Calculated properties

crystal	space group	case	method	computed E_gap [eV]	measured
ordered CaS0.75Se0.25	P4/mmm	-	PBEsol	2.03	-
Cd2ZnSe3	P3m1	cell parameters taken from Cd2ZnS3	HISS+SOC	2.18	unstrained Cd2ZnSe3 (alloy, P63mc): band gap 1.99 eV (295 K, photoluminescence)